Computed values

* CoAlNO (Pmc21): DFT (r2SCAN) (remark: not the ground state) largest local magnetic moment (spin contribution) 2.587 μB
* BaMnWO6 (P312): DFT (r2SCAN) net magnetization 0.33 μB per atom
* HfSnPt2S8 (C2/m), C2/m order with 33% unlike pairs: LAK (remark: doubtful: it includes the strain energy of another functional's geometry) ΔHf -0.81 eV per atom
* cubic perovskite BZO, biaxial ε∥ = -3%, (110) plane: GLLB-SC effective mass of electrons 0.55 m₀
* Sc₂FeZn₄Ge₂ (I4/mmm): vdW-DF2 net magnetization 0.22 μB per atom
* VPd₅ (Cmmm), biaxial ε∥ = -1.6%, (100) plane: DFT (r2SCAN) lattice parameter a 3.965 Å, unit-cell parameter b 11.47 Å, c-axis length 3.837 Å, theoretical density 11.10 g/cm^3, mean nearest-neighbor separation 2.676 Å, smallest first-neighbour distance of vanadium 2.679 Å
* V3IrN (Pm-3m): DFT-PBEsol V/N 11.6 A^3/atom
* Sn₄Se₅ (I4/m): revTPSS DOS within ~0.2 eV of EF 0.497 states/eV per atom
* Sc₃Ga₂Al₃P₈ (Cmm2): TPSS hole effective mass mh* harmonically averaged over directions 1.466 m₀
* CoNiGeSi (Pm), biaxial ε∥ = -1%, (001) plane: LAK calculated E_gap 0.00 eV
* Li₂BaCrO₄ (I-42m), moments alternating up-down-up-down: DFT (r2SCAN) largest local magnetic moment (spin contribution) 1.508 μB, energy relative to the ferromagnetically initialized state -0.571 meV per Cr atom
* Y2C3N6 (C2/m): AM05 (remark: doubtful: it includes the strain energy of another functional's geometry) ΔHf -0.89 eV per atom
* Hg₂Sn₂Se₃Te (Amm2): MS-PBEl calculated E_gap 0.00 eV
* La₆GeTe₃S₂ (C2/m), -1.2% [010] uniaxial strain: r²SCAN+SOC DOS within ~0.4 eV of EF 0.455 states/eV per atom
* Hf2V3Fe (R-3m): MACE-MPA-0 (machine-learned potential) compression modulus 163 GPa
* Hg₂BeSTe₂ (I-4m2): DFT (LDA) V/N 26.2 A^3/atom
* TiCr₂NbO₈ (C222), 4.5 GPa: vdW-DF-cx net magnetization 0.42 μB per atom
* Co4RhNiAl6 (Imm2), +1% uniaxial strain along [001]: DFT (r2SCAN) net magnetization 0.19 μB per atom
* HfGe₂Si₃N₈ (Cc): GAM average high-frequency dielectric constant 4.758, polarization-averaged long-wavelength refractive index 2.181
* Mn₃AsCl₂Br (Pm), biaxial ε∥ = -1%, (010) plane: SevenNet-0 (machine-learned potential) V/N 28.2 A^3/atom
* BiGaCl₆ (R-3): PET-OMat-S+D3(BJ) (machine-learned potential) V/N 24.7 A^3/atom
* C₁₀H₁₈Br₂N₄Se₂Sn (P-1): MACE-MPA-0+D3(BJ) (machine-learned potential) V/N 12.6 A^3/atom
* Sr2CoWO6 (Fm-3m), +1.6% biaxial strain in the (001) plane: WC net magnetization 0.30 μB per atom
* M'-YTaO4 (P2/c): DFT (r2SCAN) shortest distance between tantalum and a neighbouring atom 1.873 Å
* LaPdIn (P-6m2): hybrid DFT (HSE06) (remark: doubtful: it includes the strain energy of another functional's geometry) ΔHf -0.85 eV per atom
* strontium indium oxide (SrIn₂O₄) (R-3m): TASK calculated E_gap 2.08 eV [observed: SrIn2O4 (Pnma): optical gap = 3.8 eV (from a Tauc plot, at an unstated temperature, by diffuse reflectance, on a powder)]
* VPd₂ (Immm), biaxial ε∥ = +1%, (010) plane: DFT (r2SCAN) calculated E_gap 0.00 eV
* β-cristobalite-type GeO2 (I-42d): DFT-PBEsol compression modulus 27 GPa [observed: GeO2 (rutile structure, P42/mnm): bulk modulus = 257.6 GPa (298 K, adiabatic)]
* Ga₄Se₃S (Cm), sheared by +1.5% between the [010] and [100] axes: HSE06@PBE calculated minimum direct band gap 1.891 eV
* W₄SeTe₇ (Pm): DFT (LDA) effective mass of electrons 0.59 m₀
* SbN₉ (R-3), 1 GPa: evGW0@r²SCAN strong optical absorption onset E_onset at 10 μm⁻¹ 5.715 eV, optical reflectance for 589 nm light 11.94 %, optical constant n at 589 nm 2.056, extinction coefficient k at 589 nm 0.000, optical constant n at 193 nm 3.639, extinction coefficient k at 193 nm 1.198
* GeCu₂O₄ (C2/c), biaxial ε∥ = -1%, (110) plane: DFT-PBEsol (remark: doubtful: it relaxed to a cell whose proportions differ from the given one's by over 8%) net magnetization 0.00 μB per atom